{"compound": "Mg2Ge5ZnO8", "space_group": "P4mm", "method": "MS2", "remark": "doubtful: the gap is so narrow that the bands may be crossed or inverted", "calculated minimum direct band gap [eV]": 1.175}
{"compound": "TiO2", "space_group": "P63/mmc, hexagonal", "experiment": "TiO2 (anatase, I41/amd): smallest direct gap = 3.98 eV (experiment quoted from earlier work)", "method": "evGW0@r2SCAN", "calculated minimum direct band gap [eV]": 6.475}
{"compound": "Ruddlesden–Popper Nb2SrLi2O7", "space_group": "I4/mmm, tetragonal", "system": "ε_biax = +1% in the (001) plane, all other strains zero", "method": "GW (G0W0@PBE)", "calculated minimum direct band gap [eV]": 3.443}
{"compound": "K3Li2Nb5O15", "space_group": "P4/mbm", "system": "-1.5% biaxial strain in the (110) plane", "experiment": "unstrained K3Li2Nb5O15 (P4bm): band gap = 3.2 eV (298 K)", "method": "r2SCAN", "calculated minimum direct band gap [eV]": 2.652}
{"compound": "Ba3SSe2", "space_group": "P-3m1, trigonal", "system": "ε_biax = +2% in the (11-20) plane, all other strains zero", "method": "PBEsol0", "calculated minimum direct band gap [eV]": 3.705}
{"compound": "C18H12", "space_group": "C2/c, monoclinic", "system": "1.5 GPa", "experiment": "C18H12 (C2/c) at ambient pressure: optical gap = 3.3 eV (20 K, transmission EELS)", "method": "HSE06+D3", "calculated minimum direct band gap [eV]": 3.132, "directional harmonic mean hole mass ⟨1/mh*⟩⁻¹ [m0]": 1.604}
{"compound": "ordered AlP0.4As0.6", "space_group": "Imm2, orthorhombic", "method": "r2SCAN0", "calculated minimum direct band gap [eV]": 2.896}
{"compound": "Hf2PtSe3Te3", "space_group": "Cm", "system": "+1.6% uniaxial strain along [100]", "method": "HSE06+D3", "calculated minimum direct band gap [eV]": 0.908, "E_strain [meV atom⁻¹]": 0.283, "σ (uniaxial, tension positive) [GPa]": 0.270}
{"compound": "Ge2TiSnO6", "space_group": "Fm-3m, cubic", "method": "PBEsol+U", "calculated minimum direct band gap [eV]": 1.778}
{"compound": "Sr2ScTaO6", "space_group": "P4/mmm", "method": "mBJ", "calculated minimum direct band gap [eV]": 2.793}
{"compound": "Bi2AuCuBa4", "space_group": "P4/mmm, tetragonal", "method": "PBEsol", "remark": "doubtful: the gap is so narrow that the bands may be crossed or inverted", "calculated minimum direct band gap [eV]": 0.590}
{"compound": "ordered Zn0.75Mg0.25S", "space_group": "Cmmm, orthorhombic", "experiment": "Zn0.75Mg0.25S (alloy, P63mc): band gap = 3.95 eV (film, 300 K, optical transmission)", "method": "PBE0", "calculated minimum direct band gap [eV]": 1.531, "optical transition energy (median) [eV]": 7.210}
{"compound": "Au2AsPO8", "space_group": "P-4, tetragonal", "method": "HSE06", "calculated minimum direct band gap [eV]": 3.602}
{"compound": "SnSeO5", "space_group": "C2/c, monoclinic", "method": "HSE06", "calculated minimum direct band gap [eV]": 3.655, "optical transition energy (median) [eV]": 10.87}
{"compound": "WNbNaO6", "space_group": "P-421m, tetragonal", "system": "ε_biax = +1% in the (001) plane, all other strains zero", "method": "GW (G0W0@HSE06)", "calculated minimum direct band gap [eV]": 4.325}
{"compound": "ZnBAsO5", "space_group": "P3121, trigonal", "method": "HSE06", "calculated minimum direct band gap [eV]": 3.807}
{"compound": "C16H11ClO", "space_group": "P1, triclinic", "system": "biaxially strained by -0.5% in the (001) plane", "method": "HSE06+D3(BJ)", "calculated minimum direct band gap [eV]": 3.046, "directional harmonic mean hole mass ⟨1/mh*⟩⁻¹ [m0]": 2.519}
{"compound": "ScGe2BiTe5", "space_group": "P3m1", "method": "HSE06", "calculated minimum direct band gap [eV]": 0.981}
{"compound": "GeSiCSn", "space_group": "I212121, orthorhombic", "method": "HSEsol", "calculated minimum direct band gap [eV]": 1.356}
{"compound": "Al4GaBP6", "space_group": "Cm, monoclinic", "system": "uniaxially strained by +3% along [010]", "method": "r2SCAN50", "calculated minimum direct band gap [eV]": 3.923}
{"compound": "Ca6LiNa2N3Te3", "space_group": "C2/m, monoclinic", "method": "HSE06", "calculated minimum direct band gap [eV]": 1.170}
{"compound": "Zn4SiGe3O12", "space_group": "Cm, monoclinic", "system": "biaxially strained by +2% in the (010) plane", "method": "GW (G0W0@PBEsol)", "calculated minimum direct band gap [eV]": 5.317}
{"compound": "C4H5N2O3P", "space_group": "P21/c, monoclinic", "method": "r2SCAN", "calculated minimum direct band gap [eV]": 2.991}
{"compound": "Al2In3Sb3As2", "space_group": "Cm, monoclinic", "system": "biaxially strained by -1% in the (001) plane", "method": "r2SCAN", "calculated minimum direct band gap [eV]": 0.523}